Computed values

[GGA-PBE] YAl₃N₄ (C2/m, #12), gallium incorporated on the aluminum sublattice (Ga_{Al}) (6-fold site), on 1 of 12 sublattice sites: cell parameter a = 10.04 Å, unit-cell parameter b = 3.019 Å, lattice constant c = 5.576 Å, avg. dopant–NN distance (6 neighbors) = 2.191 Å, change in average atomic volume = 0.151 %
[GGA-PBE] (101̄0) 4H-SiC surface (P6₃mc, #186), d_slab = 10.7 Å, hydrogen termination: ionization energy = 5.00 eV
[r²SCAN] CsMgCl₃ (P6₃/mmc, #194): cell parameter a = 7.288 Å, lattice constant c = 6.162 Å [experiment: a = 7.26, c = 6.18 Å (single crystal, single-crystal X-ray diffraction)]
[r2SCAN+rVV10] Pt₂S₂SeTe (P3m1, #156), chlorine incorporated on the selenium sublattice (Cl_{Se}), on 1 of 4 sublattice sites (remark: doubtful: it includes the strain energy of another functional's geometry): substitution energy E_sub = 0.52 eV
[GGA-PBE] (112̄0) CoPd surface (R3̄m, #166), 8.0 Å thin film: DOS near EF (about ±0.2 eV) = 1.267 states/eV per atom, spin polarization near the Fermi level = -75.09 %, largest local magnetic moment (spin contribution) = 2.046 μB
[GGA-PBEsol] BiSb₃Te₆, 2D sheet: electron affinity = 4.34 eV
[GGA-PBEsol] NiSi (Pmmn, #59), zinc incorporated on the nickel sublattice (Zn_{Ni}), on 1 of 16 sublattice sites: substitution energy E_sub = 2.37 eV
[DFT-LDA] NbWTe₄ (P6̄m2, #187) (remark: doubtful): DOS near EF (about ±0.4 eV) = 0.472 states/eV per atom